Computed values

r2SCAN run on SrAlGaB2O7 in R3 finished: atomic volume = 14.3 Å^3/atom
HSE03 run on Ta3GaC in Cmcm finished: atomic volume = 14.6 Å^3/atom
PET-OMat-S (machine-learned potential) run on Ca2IrCdC in P4/mmm finished: atomic volume = 20.9 Å^3/atom
r2SCAN run on PtNiCuRu in Pmmm finished: atomic volume = 12.8 Å^3/atom
r2SCAN run on GaAlNP in #156 finished: atomic volume = 15.2 Å^3/atom
r2SCAN+D3(BJ) run on Mg2SnSiN4 in #121, -3% uniaxial strain along [100] finished: atomic volume = 11.9 Å^3/atom
TPSS run on NiAs-type CoS finished: atomic volume = 12.4 Å^3/atom [measured: volume 12.66 Å³/atom (diffraction)]
PBEsol run on Au2CuPd2Sn in #160 finished: atomic volume = 16.9 Å^3/atom
r2SCAN run on Ti2S in #164 finished: atomic volume = 16.2 Å^3/atom [measured: Ti2S (Pnnm): volume 14.72 Å³/atom (diffraction)]
LDA run on A15 Zr3Sn finished: atomic volume = 21.1 Å^3/atom [measured: volume 22.31 Å³/atom (diffraction)]
r2SCAN run on WMoAl2 in Pmmm finished: atomic volume = 15.2 Å^3/atom
PBEsol run on Ba2Ca4P2SbAs in I4mm finished: atomic volume = 36.1 Å^3/atom
r2SCAN+D3(BJ)-ATM run on Ga6Se5S in P3m1 finished: atomic volume = 24.2 Å^3/atom
HSE06 run on Fe4AsP in #74 (remark: not the ground state; doubtful: the cell isn't fully relaxed) finished: atomic volume = 13.7 Å^3/atom
r2SCAN run on Sn2SeTe in #59 finished: atomic volume = 29.8 Å^3/atom
PBEsol run on Bi2GeO5 in Cmc21, -0.75% biaxial strain in the (100) plane finished: atomic volume = 14.3 Å^3/atom [measured: unstrained Bi2GeO5 (Cmc21): volume 14.46 Å³/atom (diffraction)]
PET-OMAD-S (machine-learned potential) run on B2 VRu, -3% biaxial strain in the (111) plane finished: atomic volume = 12.7 Å^3/atom [measured: unstrained VRu (Pm-3m): volume 13.50 Å³/atom (diffraction)]
HSE06+D3 run on H4NI phase III finished: atomic volume = 13.8 Å^3/atom
r2SCAN run on Mg2SnSiP4 in #82 finished: atomic volume = 22.8 Å^3/atom
LDA run on Pb2CdS2Se in #164, at 2 GPa finished: atomic volume = 23.0 Å^3/atom
r2SCAN run on W in Pm-3n, -0.5% uniaxial strain along [110] finished: atomic volume = 16.1 Å^3/atom [measured: unstrained W (Pm-3n): volume 16.42 Å³/atom (diffraction)]
optPBE-vdW run on MnCoSi2 in #123 finished: atomic volume = 10.9 Å^3/atom
PBEsol run on LaAlSeS in #6, -1.6% biaxial strain in the (001) plane finished: atomic volume = 22.4 Å^3/atom
HSE06 run on ZnSc2GeN4 in #82 finished: atomic volume = 12.9 Å^3/atom
MACE-MPA-0 (machine-learned potential) run on BaO3 in #41, at 10 GPa (remark: doubtful: it relaxed to a cell whose proportions differ from the given one's by over 8%) finished: atomic volume = 15.4 Å^3/atom
LDA run on Li2AlIrO4 in #10 finished: atomic volume = 8.6 Å^3/atom
vdW-DF-cx run on SrLaAgIn in #216 finished: atomic volume = 29.3 Å^3/atom
HSEsol run on rhombohedral NaN3 finished: atomic volume = 14.4 Å^3/atom
PET-MAD-S 1.6 (machine-learned potential) run on ZrNb2C2 in #71 finished: atomic volume = 14.1 Å^3/atom
PET-MAD-S 1.6 (machine-learned potential) run on KAuS in #62 finished: atomic volume = 31.3 Å^3/atom [measured: KAuS (Cmcm): volume 26.89 Å³/atom (diffraction)]
r2SCAN+D3(BJ) run on Ti4Ta4Se3S in #107 finished: atomic volume = 17.8 Å^3/atom
SevenNet-l3i5 (machine-learned potential) run on Mn6Bi3SeS2 in #12 finished: atomic volume = 18.3 Å^3/atom